Computed values

Crystal	Space group	Case	Method	Remark	Result	experiment
Sc6IrCo5	Cmmm	+4.5% uniaxial strain along [001]	HSE06	doubtful	maximum site-projected spin moment 1.398 μB	-
tetragonal SrY3Mg4	P4/mmm	on the lattice of SrCa3Mg4	r2SCAN	-	bulk modulus B 26 GPa	-
hexagonal La3CuHfSe7	P63	-	PET-OMat-S (machine-learned potential)	without LO-TO splitting	highest optical phonon frequency at Γ 244 cm^-1	-
cubic Cs2LiBiCl6	Fm-3m	-	PET-OMAD-S (machine-learned potential)	-	longitudinal sound velocity vl (polycrystalline) 3.036 km s⁻¹; S-wave velocity of the polycrystalline material 1.675 km s⁻¹; Debye temperature derived from elastic moduli 181.3 K	-
tetragonal NaHg2GaS4	I-42m	-	N12-SX	-	calculated VBM–CBM gap 1.79 eV	-
trigonal TaHf7N4	P3m1	-	HSE12s	-	electronic DOS in a window of about ±0.4 eV centered on the Fermi energy 0.436 states/eV per atom	-
trigonal MoSn2Se3Te3	P3m1	-	LDA+SOC	-	electronic DOS in a window of about ±0.2 eV centered on the Fermi energy 0.347 states/eV per atom	-
hexagonal NiCrSb2	P63/mmc	-	HSE06	not the ground state	atomic volume 20.5 Å³ per atom	-
hexagonal Fe3C (triiron carbide)	P6322	-	PBEsol	-	atomic volume 9.7 Å³ per atom	Fe3C (Pnma): volume = 9.66 Å³/atom (4 K, diffraction)
orthorhombic RbLi2BrCl2	Immm	-1.6% uniaxial strain along [010]	HSE06	-	maximum first-shell bond length around rubidium 3.505 Å	-
tetragonal PtPd2Sn	P4/mmm	-	PBEsol	-	ΔHf -0.51 eV per atom	-
orthorhombic Rh4AgCu	Amm2	-	r2SCAN	-	calculated VBM–CBM gap 0.00 eV	-
rhombohedral Ti3Si4C7	R3m	+0.8% biaxial strain in the (0001) plane	PBEsol	-	atomic volume 11.5 Å³ per atom	-
Cr2W5	C2/m	-	PBEsol+DMFT	-	calculated VBM–CBM gap 0.00 eV	-
orthorhombic TaNbBiO7F	Amm2	-	SevenNet-l3i5 (machine-learned potential)	-	atomic volume 13.2 Å³ per atom	-
tetragonal Ti2MnRh2AuGa2	P-4m2	-	PET-OMat-S (machine-learned potential)	-	bulk modulus B 171 GPa	-